Simulation summary

Q: What does PBE+D4 give for CdI2-type MgI2 (remark: without LO-TO splitting)?
A: The highest zone-center phonon frequency is 265 cm⁻¹.

Task: estimate the LDA result for ordered W0.5Mo0.5Al5 (space group P312, No. 149) (remark: doubtful: it includes the strain energy of another functional's geometry).
Answer: formation energy -0.19 eV per atom

Q: What does r2SCAN give for IrGe (space group Pnma, No. 62) ((001)-plane biaxial strain: -0.5%)?
A: The longest distance from Ir to its first shell of neighbours is 3.195 Å and the strain normal to the (001) plane is 0.562 %.

Task: estimate the PBEsol result for VMnAl2B2 (space group Amm2, No. 38) ((001)-plane biaxial strain: +1%).
Answer: density of states within about 0.2 eV of the Fermi level 0.423 states/eV per atom, spin polarisation near the Fermi level 27.24 %, largest spin moment on one atom 0.930 μB, energy relative to the unstrained cell 2.100 meV/atom and mean in-plane stress, positive in tension 3.032 GPa

Q: What does PBEsol give for FePt (space group R-3m, No. 166)?
A: The density of states within about 0.2 eV of the Fermi level is 0.759 states/eV per atom, the mean Fermi velocity is 4.436 10⁵ m/s, the spin polarisation near the Fermi level is -49.94 % and the largest spin moment on one atom is 2.819 μB.
Experiment gives FePt (CuAuI type, P4/mmm) an ordered moment of 2.8 μB (for Fe, 300 K, atomically ordered).

Q: What does PBEsol give for HfRuP (space group P-62m, No. 189)?
A: The volume is 14.6 Å³ per atom.

Task: estimate the PBE result for InGaAlP3 (space group P3m1) (-0.75% uniaxial strain along [1-100]).
Answer: energy relative to the unstrained cell 0.456 meV/atom and uniaxial stress, positive in tension -0.815 GPa

Task: estimate the CHGNet 0.3.0 (machine-learned potential) result for Si2CGe (space group P3m1, No. 156) (under 12 GPa).
Answer: volume 13.1 Å³ per atom

Q: What does PET-OMat-S (machine-learned potential) give for CoNi7SiGe7 (space group Cm, No. 8)?
A: The volume is 13.4 Å³ per atom.

Task: estimate the HSE06@PBE result for BaFCl (space group P4/nmm) (-0.5% biaxial strain in the (100) plane).
Answer: calculated smallest direct gap 6.818 eV

Task: estimate the MACE-MPA-0 (machine-learned potential) result for ordered HfSSe0.5Te0.5 (space group P3m1, No. 156) (remark: doubtful: it includes the strain energy of another functional's geometry).
Answer: formation energy -1.16 eV per atom

Q: What does PET-MAD-S 1.6 (machine-learned potential) give for InB3N4 (space group P3m1, No. 156)?
A: The lowest optical phonon at the zone centre (negative if imaginary) is 127.7 cm⁻¹.

Task: estimate the LDA result for Ga4N3As (space group P3m1, No. 156) ([1-100] axis strained uniaxially by -3%).
Answer: density of states within about 0.2 eV of the Fermi level 0.158 states/eV per atom, energy relative to the unstrained cell 7.876 meV/atom and uniaxial stress, positive in tension -6.025 GPa

Task: estimate the r2SCAN result for Cs3MnZn2F9 (space group P6_3/mmc, No. 194).
Answer: net magnetic moment 0.33 μB per atom

Q: What does LDA give for 6H-SiC (space group P6_3mc, No. 186) (relaxed from P63mc)?
A: The calculated band gap is 2.05 eV.
Measurements on SiC (P63mc) find a band gap of 3.0 eV (6H, 300 K).

Task: estimate the MACE-MPA-0 (machine-learned potential) result for TaCoAl2 (space group I-4m2, No. 119) (remark: without LO-TO splitting).
Answer: highest zone-center phonon frequency 360 cm⁻¹

Task: estimate the PBEsol result for TiHf2C2N (space group I4mm, No. 107) (uniaxial [110] strain of -4.5%, laterally clamped).
Answer: density of states within about 0.2 eV of the Fermi level 0.230 states/eV per atom, energy relative to the unstrained cell 50.13 meV/atom and uniaxial stress, positive in tension -34.18 GPa

Q: What does r2SCAN give for Ca2CrMoO8 (space group I-4m2, No. 119) (remark: doubtful)?
A: The volume is 14.4 Å³ per atom.

Task: estimate the MEAM (force field) result for FeCoNi2 (space group Pmm2) (+1% uniaxial strain along [001], other dimensions held).
Answer: energy relative to the unstrained cell 1.003 meV/atom and uniaxial stress, positive in tension 2.808 GPa

Task: estimate the LDA result for Cu5NiSn2 (space group Pmm2, No. 25) ([001] axis strained uniaxially by +2.4%) (remark: doubtful).
Answer: energy relative to the unstrained cell 1.792 meV/atom

Task: estimate the PBEsol result for WSiC2 (space group I-42d) (+2% biaxial strain in the (001) plane, other dimensions held).
Answer: density of states within about 0.2 eV of the Fermi level 0.678 states/eV per atom and mean in-plane stress, positive in tension 9.878 GPa

Task: estimate the PET-OMat-S (machine-learned potential) result for a sheet of GeBi2Te4 (+2% biaxial strain in its plane).
Answer: lowest optical phonon at the zone centre (negative if imaginary) 21.12 cm⁻¹

Task: estimate the GFN1-xTB (tight binding) result for ordered Ge0.625Si0.375 (space group Pm, No. 6).
Answer: volume 23.4 Å³ per atom

Q: What does PBE give for δ2-MoN ([1-100] axis strained uniaxially by -1.5%)?
A: The mean transverse strain is 0.364 %.

Task: estimate the r2SCAN+rVV10 result for Hf2Se3Te (space group P-3m1) (P-3m1 order with 25% unlike pairs) (remark: doubtful: it includes the strain energy of another functional's geometry).
Answer: energy relative to the P3m1 order with 25% unlike pairs -0.030 meV/atom

Q: What does RPBE give for AlB2-type TiB2 (space group P6/mmm) (-3% biaxial strain in the (11-20) plane)?
A: The volume is 8.3 Å³ per atom.
Experimentally, unstrained TiB2 (P6/mmm) has a volume of 8.59 Å³/atom (diffraction).

Q: What does PBE+D3(BJ) give for InTe (space group P6_3/mmc, No. 194)?
A: The volume is 35.4 Å³ per atom.
As measured, InTe (Fm-3m) has a volume of 29.22 Å³/atom (diffraction).

Task: estimate the LDA result for ordered Sr0.5Ca0.5TiO3 (space group Fm-3m, No. 225).
Answer: calculated smallest direct gap 1.839 eV

Task: estimate the PBEsol result for L12 ScIn3 ([111] axis strained uniaxially by -1.2%) (remark: doubtful).
Answer: density of states within about 0.2 eV of the Fermi level 0.510 states/eV per atom and mean Fermi velocity 5.718 10⁵ m/s

Task: estimate the PBE result for perovskite CsCaCl3 ((110)-plane biaxial strain: -3%) (remark: without LO-TO splitting).
Answer: highest zone-center phonon frequency 294 cm⁻¹

Task: estimate the PET-MAD-S 1.6 (machine-learned potential) result for NaAgF2 (space group P4/mmm, No. 123).
Answer: formation energy -2.02 eV per atom

Q: What does PBEsol give for In4ScAlN6 (space group P3m1, No. 156) (under 20 GPa)?
A: The lattice constant a is 3.332 Å, the lattice constant c is 16.14 Å, the density is 6.585 g/cm³, the mean distance to the nearest neighbour is 1.999 Å, the shortest distance from In to its first shell of neighbours is 2.057 Å and the longest distance from In to its first shell of neighbours is 2.110 Å.